In6Ga4Te25 in C2/m; hybrid DFT (HSE06); theoretical electronic band gap: 0.96 eV
orthorhombic AgSe in Pbca, orthorhombic, temperature: 300, bands: hse06, carriers: holes, doping: 19; AMSET without the carriers' screening of phonons (r2SCAN's bands fitted to HSE06's, with spin-orbit coupling); p-type Seebeck coefficient S (10¹⁹ cm⁻³, 300 K, AMSET): 347 uV/K; p-type PF_max (AMSET, 300 K): 7.2 μW/(cm K²); p-type PF_max (AMSET, best axis, 300 K): 9.0 μW/(cm K²); p-type power factor anisotropy at 300 K (AMSET, best-axis peak over worst-axis value at the same doping): 1.5; dimensionless figure of merit at 300 K, optimized over hole concentration, for an assumed phonon thermal conductivity: 0.18
KBaCu2Sb2 in P21/c; r2SCAN+rVV10; ρ: 5.28 g/cm3; energy relative to competing phases: 52 meV per atom; E_coh: 3.39 eV/atom; density of states at the Fermi level: 0.22 per eV per atom
hexagonal W2Cs3O6F3 in P6_3/mmc, hexagonal, temperature: 300; Boltzmann equation in PET-MAD, on a structure that the potential relaxed and DFT didn't; average phonon broadening relative to mode frequency at 300 K from the BTE with a machine-learning force field: 16.20 %
orthorhombic tin monoselenide in Pnma, orthorhombic; r2SCAN+rVV10; net magnetic moment μ: 0.00 μB/atom
Dy2Si2O7 in P-1; DFT (r2SCAN); harmonic vibrational heat capacity per unit volume at 298 K calculated with r2SCAN: 2.38 MJ/(m³·K)
Mg3Ta3Nb3O11 in P3m1; DFT (r2SCAN); net magnetic moment μ: 0.00 μB/atom
orthorhombic AlSbTeS2 in Cmc2_1, orthorhombic; optB88-vdW; net magnetic moment μ: 0.00 μB/atom
monoclinic Ta5HfC5 in C2/m, monoclinic; linear response in r2SCAN; electron-phonon coupling parameter λ_el-ph: 0.45
monoclinic Hg3CuO4 in P2_1/c, monoclinic; r2SCAN+U; shear modulus G: 22 GPa; Young's modulus (Y): 60 GPa
orthorhombic PdMg5Sr in Cmcm, orthorhombic; DFT (r2SCAN); ρ: 3.12 g/cm3; energy relative to competing phases: 41 meV per atom; E_coh: 2.31 eV/atom; density of states at the Fermi level: 0.40 per eV per atom
orthorhombic NbTaCa2O4F2 in Pma2, orthorhombic; DFT (r2SCAN); bulk modulus: 137 GPa
Ti3Mo5Rh2 in P4/mmm; DFT (r2SCAN); ρ: 9.00 g/cm3; energy relative to competing phases: 18 meV per atom; E_coh: 5.71 eV/atom; density of states at the Fermi level: 0.79 per eV per atom
monoclinic InCdKTe3 in Cc, monoclinic, temperature: 300; Boltzmann equation in PET-MAD, on a structure that the potential relaxed and DFT didn't; ratio of coherences' conductivity κ_C to total lattice thermal conductivity at 300 K (Boltzmann equation, machine-learned force field): 40.03 %; relative weight of the four-phonon channel in the scattering of phonons that carry heat, from MLIP-based Boltzmann transport at 300 K: 14.9 %; κ-weighted median phonon MFP (MLIP, BTE, 300 K): 14.7 nm; lattice thermal conductivity along the a axis at 300 K from the Boltzmann transport equation with a machine learning interatomic potential: 0.40 W m⁻¹ K⁻¹; lattice contribution to the thermal conductivity along b at 300 K (Boltzmann transport, ML interatomic potential): 0.42 W m⁻¹ K⁻¹; lattice thermal conductivity κ_L in the c direction at 300 K from the phonon BTE with a machine learning interatomic potential: 0.19 W m⁻¹ K⁻¹
rhombohedral AlO2H in R-3m, rhombohedral; DFT (r2SCAN); mean atomic volume: 7.6 Å³/atom [observed: AlO2H (Pnma): volume = 7.38 Å³/atom (diffraction)]
dolomite-type MnSnB2O6, temperature: 300; r2SCAN+U; four-phonon scattering fraction for heat-carrying modes at 300 K from the Boltzmann transport equation with r2SCAN+U: 4.4 %; r2SCAN+U BTE phonon MFP at 50% thermal conductivity accumulation at 300 K: 50.6 nm
trigonal ZrSc6Te9 in P-31m, trigonal; DFT-PBEsol; ΔH_f: -1.17 eV/atom
hexagonal MgCsH3 in P6_3/mmc, hexagonal; DFT (r2SCAN); lattice contribution to the thermal conductivity at 300 K, maximized over direction (Boltzmann equation, r2SCAN functional): 3.16 W m⁻¹ K⁻¹
rhombohedral Y2N in R-3m, rhombohedral; rev-vdW-DF2; mean atomic volume: 20.6 Å³/atom
orthorhombic NbCuCs2Te4 in Fddd, orthorhombic, temperature: 300; Boltzmann equation in the hybrid HSE06; mode-averaged relative phonon linewidth ⟨Γ/ω⟩ (HSE06 + BTE, 300 K): 8.86 %
Nb2WRe in Fm-3m; DFT (r2SCAN); v_F (rms): 8.43 10⁵ m/s
orthorhombic Mo2W2Ta2C3N3 in Imm2, orthorhombic; DFT (r2SCAN); net magnetic moment μ: 0.00 μB/atom
triclinic yttrium zirconate in P-1, triclinic; r2SCAN, of the electrons alone, at long wavelengths; optical birefringence: 0.070; refractive index n: 2.063
tetragonal IrRu2Sc2Dy in P4/mmm, tetragonal; DFT (r2SCAN); shear modulus G: 65 GPa; Young's modulus (Y): 171 GPa